Simulation summary

According to HISS, RbSrCl₃ in Pnma has a calculated E<sub>gap</sub> of 7.36 eV.
According to r2SCAN, Y<sub>4</sub>CBiSb in Cmcm, no. 63 has a calculated E<sub>gap</sub> of 0.00 eV.
According to r2SCAN, rhombohedral CuLaO<sub>3</sub> has a calculated E<sub>gap</sub> of 0.00 eV.
At the TASK level, hcp nickel in P6<sub>3</sub>/mmc, no. 194 shows a calculated E<sub>gap</sub> of 0.00 eV. When Ni (Fm-3m) is measured, the band gap is 0 eV (a metal, no gap).
According to HSE06, the Zn<sub>2</sub>Au<sub>2</sub>Mg<sub>3</sub>(110) surface in Cmmm, no. 65 (11.9 Å thin film) has a calculated E<sub>gap</sub> of 0.00 eV.
At the HSE06 level, Ti2Si in P-62m shows a calculated E<sub>gap</sub> of 0.00 eV.
According to HSE06, Nb3W2Mo2 in R-3m has a calculated E<sub>gap</sub> of 0.00 eV.
According to r²SCAN+SOC, the (11-20) surface of C40 NbSi2 in P6422 (4.0 Å film) has a calculated E<sub>gap</sub> of 0.00 eV. Measurements on bulk NbSi2 (P6222) find a band gap of 0 eV (a metal, no gap).
According to r2SCAN, the PdMoTiHf(110) surface in P4mm, no. 99 (6.8 Å thin film) has a calculated E<sub>gap</sub> of 0.00 eV.
At the HSE06 level, the RuHfSi(010) surface in Pnma, no. 62 (8.1 Å thin film) shows a calculated E<sub>gap</sub> of 0.00 eV.
According to PBEsol, CuCdSr<sub>4</sub>P<sub>2</sub>As<sub>2</sub> in Cm, no. 8 has a calculated E<sub>gap</sub> of 0.00 eV.
At the r²SCAN+SOC level, ZrPo in P6<sub>3</sub>/mmc, no. 194 shows a calculated E<sub>gap</sub> of 0.00 eV.
According to r2SCAN, a two-dimensional crystal of In<sub>4</sub>TeSe<sub>2</sub>S has a calculated E<sub>gap</sub> of 1.86 eV.
According to HSE06+D3(BJ), Hf4ZrSe8Te2 in Cm has a calculated E<sub>gap</sub> of 0.36 eV.
At the PBEsol level, the MoSc<sub>3</sub>N<sub>4</sub>(110) surface in P2/c, no. 13 (7.9 Å thin film) shows a calculated E<sub>gap</sub> of 0.00 eV.
At the HSE06 level, rock-salt LuSe in Fm-3m shows a calculated E<sub>gap</sub> of 0.00 eV.
At the HSEsol level, PtAu in Cmmm shows a calculated E<sub>gap</sub> of 0.00 eV. Measurements on Au0.5Pt0.5 (alloy) find a band gap of 0 eV (metallic, no gap).
At the HSE06 level, the CuZrHfSi<sub>4</sub>(001) surface in Cmcm, no. 63 (3.7 Å thin film) shows a calculated E<sub>gap</sub> of 0.00 eV.
At the r²SCAN+D3(BJ)-ATM level, WTa<sub>2</sub>HfSi<sub>2</sub> in Fmm2, no. 42 shows a calculated E<sub>gap</sub> of 0.00 eV.
At the HSE12 level, the ZnTlCl<sub>3</sub>(001) surface in C2/m, no. 12 (19.4 Å thin film) (remark: doubtful: the cell may not be fully relaxed) shows a calculated E<sub>gap</sub> of 5.58 eV.
At the HSE06 level, the (0001) surface of Ir2Pt in P-3m1 (6.7 Å film) shows a calculated E<sub>gap</sub> of 0.00 eV.
At the r2SCAN level, the AlGaNP(110) surface in Pmc2<sub>1</sub>, no. 26 (9.1 Å thin film) shows a calculated E<sub>gap</sub> of 1.80 eV.
At the HSE12s level, the (001) surface of TiVSn in I4/mmm (7.1 Å film) shows a calculated E<sub>gap</sub> of 0.00 eV.
At the PBEsol level, the lanthanum sesquiselenide(0001) surface in R-3c, no. 167 (13.0 Å thin film) shows a calculated E<sub>gap</sub> of 1.98 eV. When bulk La2Se3 (I-43d) is measured, the band gap is 2.3 eV.
At the HSE06 level, the W<sub>5</sub>V<sub>2</sub>(001) surface in C2/m, no. 12 (13.7 Å thin film) shows a calculated E<sub>gap</sub> of 0.00 eV.
At the r²SCAN+SOC level, the (11-20) surface of AuCu in R-3m (12.7 Å film) shows a calculated E<sub>gap</sub> of 0.00 eV.
According to HSE06, the Cu<sub>9</sub>Ag(100) surface in Cmmm, no. 65 (3.6 Å thin film) has a calculated E<sub>gap</sub> of 0.00 eV.
According to PBEsol, the MoNb<sub>2</sub>Ti(110) surface in F-43m, no. 216 (6.8 Å thin film) has a calculated E<sub>gap</sub> of 0.00 eV.
According to mBEEF, rubidium calcium chloride in I4/mcm, no. 140 has a calculated E<sub>gap</sub> of 6.45 eV.
At the HSE06 level, Sc<sub>6</sub>Si<sub>2</sub>C in Fm-3m, no. 225 shows a calculated E<sub>gap</sub> of 0.00 eV.
According to r2SCAN, a (10-10) film of ScPd2Sn (about 12 Å thick (on the ordered crystal's own axes)) has a calculated E<sub>gap</sub> of 0.00 eV.
According to HSE12s, the ZnCdS<sub>2</sub>(110) surface in I-42d, no. 122 (6.0 Å thin film) has a calculated E<sub>gap</sub> of 3.16 eV.